| Compound | Symmetry | Case | Method | ΔE_f [eV/atom] | observed |
|---|---|---|---|---|---|
| Ge3Hg3O17Si5 | P1 | - | r2SCAN meta-GGA | -2.17 | - |
| NbPbS2 | P63/mmc | - | r2SCAN meta-GGA | -1.05 | - |
| O6PbV2 | P-3 | - | r2SCAN meta-GGA | -2.30 | O6PbV2 (Pnma): formation enthalpy = -1842 kJ/mol (room-temperature solution calorimetry) |
| BiNbSiO6 | P312 | - | r²SCAN+rVV10 | -2.48 | - |
| Cl3Zr | C2/m | - | r²SCAN+D4 | -2.11 | Cl3Zr (phase not stated): formation enthalpy = -170.7 kcal/mol (298 K) |
| ordered Cs0.5Li0.5N3 | I-42d | - | r2SCAN meta-GGA | -0.18 | - |
| B4Ir4Nd | P42/n | - | r²SCAN+rVV10 | -0.61 | - |
| Sc2TiGeC2 | P63/mmc | - | r2SCAN meta-GGA | -0.79 | - |
| LiN4V3 | Cmmm | spin-restricted | r2SCAN meta-GGA | -1.17 | - |
| CuLiZn2 | P4/mmm | - | r2SCAN meta-GGA | -0.14 | - |
| ordered Ge0.75Si0.25 | I-42d | - | r2SCAN meta-GGA | 0.01 | - |
| CaTe3 | P-3m1 | - | r²SCAN+rVV10 | -0.85 | - |